TiTaCr4 [F-43m] (-1% biaxial strain parallel to (110)) was studied in DFT-HSE06, where its computed energy band gap equals 0.00 eV.
Sc6Bi2SbS3 [C2/m] was studied in DFT (LDA), where its cell volume per atom equals 20.4 Å3/atom.
Zr4Si2CN [P-3m1] (on the lattice of Ti4Si2CN) was studied in DFT-HSE06, where its computed energy band gap equals 0.00 eV.
Within rev-vdW-DF2, TaNb2Se6H3 [Cm] is found to have an enthalpy of formation of -0.79 eV/atom.
Y2PbSnO6 [R-3] was studied in M06-SX, where its computed energy band gap equals 4.55 eV.
In the lab, KNaTe (Pnma) shows a volume of 33.78 Å³/atom (diffraction). KNaTe [P-62m] was studied in DFT-HSE06, where its cell volume per atom equals 34.2 Å3/atom.
Co3Si [Pm-3m] ((111) biaxial strain, ε∥ = +1.5%, ε⊥ = 0) was studied in DFT-HSE06, where its min. optical phonon freq. at Γ (imag. as negative) equals 173.0 cm^-1.
Within PET-OMat-S (machine-learned potential), Mo2AlC MAX phase [P6_3/mmc] is found to have a cell volume per atom of 13.4 Å3/atom.
KNa3TiS4 [P-43m] was studied in DFT-PBEsol, where its enthalpy of formation equals -1.22 eV/atom.
AgNa2YCl6 [R3] was studied in DFT-PBEsol (remark: doubtful), where its reciprocal of the direction-averaged inverse hole effective mass equals 3.201 m_0.
AgBa2TlI6 [R3] was studied in DFT-PBEsol (remark: without LO-TO splitting), where its highest phonon wavenumber at q = 0 (without LO–TO splitting) equals 101 cm^-1.
Within DFT-HSE06, NaLiSO4 [I-4] (on the lattice of NaLiSeO4) is found to have a min. optical phonon freq. at Γ (imag. as negative) of 117.4 cm^-1.
Within BEEF-vdW, MnIr2 [Cmmm] (+3.6% uniaxial deformation along [010]) is found to have a density of states within about 0.2 eV of the Fermi energy of 1.016 states/eV per atom, a near-EF spin polarization of 54.88 %, a largest atomic spin magnetic moment of 2.978 Bohr magnetons, a total energy per atom referenced to zero strain of 15.76 meV/atom and a uniaxial stress σ (positive in tension) of 10.06 GPa.
Ag9Pt [P4/mmm] was studied in DFT-r2SCAN, where its min. optical phonon freq. at Γ (imag. as negative) equals 30.32 cm^-1.
In3Al2As3Sb2 [R3m] was studied in rev-vdW-DF2 (remark: doubtful: it includes the strain energy of another functional's geometry), where its enthalpy of formation equals -0.18 eV/atom.
Sr3ZnMg3Si2 [P-62m] was studied in DFT-PBEsol, where its second-order elastic constant C33 equals 63.76 GPa, its second-order elastic constant C44 equals 37.35 GPa, its Hill-averaged Poisson ratio equals 0.248, its longitudinal acoustic velocity (polycrystalline average) equals 4.757 km s⁻¹, its aggregate shear-wave velocity VS equals 2.754 km s⁻¹ and its Debye temperature derived from elastic moduli equals 310.1 K.
Within DFT-PBEsol, Sc3Ni2Zn [P4/mmm] is found to have a min. optical phonon freq. at Γ (imag. as negative) of 94.27 cm^-1.
Within PET-OMat-S (machine-learned potential), Ti3Pt3SnSi2 [Imm2] is found to have an enthalpy of formation of -0.90 eV/atom.
Within DFT-r2SCAN, MnP-type platinum monogermanide (+0.75% biaxial strain parallel to (100)) (remark: without LO-TO splitting) is found to have a highest phonon wavenumber at q = 0 (without LO–TO splitting) of 249 cm^-1.
Within r2SCAN+rVV10, Pb2AlNbO6 [Fm-3m] (remark: doubtful) is found to have a conduction-band effective mass of 0.66 m_0.
RbCdYBr5Cl [P1] (-1% uniaxial deformation along [001]) was studied in DFT-r2SCAN, where its min. optical phonon freq. at Γ (imag. as negative) equals 32.13 cm^-1, its mean electronic dielectric constant ε∞ equals 2.884 and its mean long-wavelength refractive index equals 1.698.
Within LAK, KRb2YI6 [R-3] is found to have an enthalpy of formation of -1.83 eV/atom.
barium aluminum tantalate (Ba2AlTaO6) [Fm-3m] was studied in G0W0+BSE, where its binding energy Eb of the lowest-energy direct exciton equals 0.961 eV and its index of refraction n at a wavelength of 589 nm accounting for electron-hole attraction equals 2.072.
TiRh7 [Fm-3m] (+3% biaxial strain parallel to (001)) was studied in vdW-DF3-opt1, where its density of states within about 0.2 eV of the Fermi energy equals 0.963 states/eV per atom, its total energy per atom referenced to zero strain equals 30.35 meV/atom and its mean biaxial stress (tension positive) equals 11.14 GPa.
Al2Ga2PAs2Sb [P1] was studied in DFT-HSE06, where its enthalpy of formation equals -0.46 eV/atom.
Within DFT-HSE06, MgCuPd2 [P4/mmm] (cell parameters taken from MgPtPd2) is found to have a computed energy band gap of 0.00 eV.
Na2PtIBr5 [P1] was studied in PET-MAD-S 1.6+D3(BJ) (machine-learned potential), where its cell volume per atom equals 28.4 Å3/atom.
Y2PtGe [Amm2] was studied in DFT-PBEsol, where its bulk elastic modulus equals 99 GPa.
Sr3YO [Pm-3m] was studied in DFT-HSE06, where its Hill-averaged Poisson ratio equals 0.324.
Y6SnSiC2 [Fm-3m] was studied in DFT (LDA), where its density of states within about 0.4 eV of the Fermi energy equals 0.393 states/eV per atom.
HfMn2S6 [P-3m1] was studied in DFT-HSE06, where its computed energy band gap equals 0.16 eV.
Hf2Nb2In [I4/mmm] was studied in DFT-r2SCAN, where its cell volume per atom equals 20.3 Å3/atom.